Simulation summary

hybrid DFT (HSE06) predicts that 3R-MoTe2 [R3m, No. 160] (+3% biaxial strain in the (0001) plane) has a theoretical lowest direct bandgap of 1.202 eV. In experiments on MoTe2 (P63/mmc), the smallest direct gap is 1.06 eV (roughly, as the A exciton's energy, at an unstated temperature, by spectroscopic ellipsometry, on exfoliated multilayer flakes). AM05 predicts that Ga2Al2BN5 [Imm2] has a theoretical band gap of 3.0 eV.